We ran r²SCAN on KBaSb in F-43m, no. 216 and found that its atomic volume is 46.7 Å³ per atom.

We ran r²SCAN on Li4BaCu2 in P4/mmm, no. 123 and found that its atomic volume is 21.2 Å³ per atom.

When BaSr4O5 in I4/mmm, no. 139 is calculated with r2SCAN+rVV10, the atomic volume is 17.9 Å³ per atom.

We ran r²SCAN on TlRa2AgTe4 in I-42m, no. 121 and found that its atomic volume is 35.8 Å³ per atom.

When NaBaBi in P-62m, no. 189 is calculated with r2SCAN+rVV10, the atomic volume is 36.5 Å³ per atom. Experimentally, NaBaBi (P-62m) has a volume of 36.16 Å³/atom (diffraction).

We ran r2SCAN+D4 on NbI3 in P63/mcm and found that its atomic volume is 37.6 Å³ per atom.

We ran r²SCAN on BaZr2SnO6 in R3m, no. 160 and found that its atomic volume is 14.9 Å³ per atom.

When Nb2Au3Cd2 in I4/mmm is calculated with r2SCAN+rVV10, the atomic volume is 18.3 Å³ per atom.

We ran r²SCAN on GaSi2As in P3m1, no. 156 and found that its atomic volume is 21.4 Å³ per atom.

When InNb6Se2S6 in P-3, no. 147 is calculated with r2SCAN+rVV10, the atomic volume is 19.0 Å³ per atom.

We ran r2SCAN+rVV10 on TiSnO4 in C2/m, no. 12 and found that its atomic volume is 12.5 Å³ per atom.

When AgSCN in P63mc, no. 186 is calculated with r²SCAN, the atomic volume is 22.7 Å³ per atom. In the lab, AgSCN (C2/c) shows a volume of 17.71 Å³/atom (diffraction).

When SrHfF6 in Cmme is calculated with r²SCAN, the atomic volume is 13.6 Å³ per atom. Measurements on SrHfF6 (P21/c) find a volume of 15.94 Å³/atom (293 K, diffraction).

We ran HSE06 on ThAgAsO in P4/nmm, no. 129 and found that its atomic volume is 18.2 Å³ per atom.

When LiScAl2 in Fm-3m, no. 225 is calculated with r²SCAN, the atomic volume is 17.8 Å³ per atom.

When PtTe2Br6 in P-1, no. 2 is calculated with rev-vdW-DF2, the atomic volume is 32.9 Å³ per atom.

We ran HSE06 on RbLaO2 in R-3m, no. 166 and found that its atomic volume is 19.7 Å³ per atom. In the lab, RbLaO2 (R-3m) shows a volume of 19.82 Å³/atom (diffraction).

We ran r2SCAN+rVV10 on Ca3Cu2Be2As4 in P-3m1, no. 164 and found that its atomic volume is 18.9 Å³ per atom.

When RuOCl2 in Immm, no. 71 is calculated with rev-vdW-DF2, the atomic volume is 18.3 Å³ per atom.

When ScAu4 in P21/m, no. 11 is calculated with r²SCAN, the atomic volume is 17.9 Å³ per atom.

When LiYSe2 in R-3m, no. 166 (non-spin-polarized) is calculated with r2SCAN+rVV10, the atomic volume is 22.8 Å³ per atom.

We ran HSE06 on LiInSnO4 in Imma, no. 74 and found that its atomic volume is 12.7 Å³ per atom.

We ran r2SCAN+rVV10 on BiSeCl in Pnma, no. 62 and found that its atomic volume is 27.0 Å³ per atom.

When Na2MgF4 in C2/m is calculated with rev-vdW-DF2, the atomic volume is 14.2 Å³ per atom.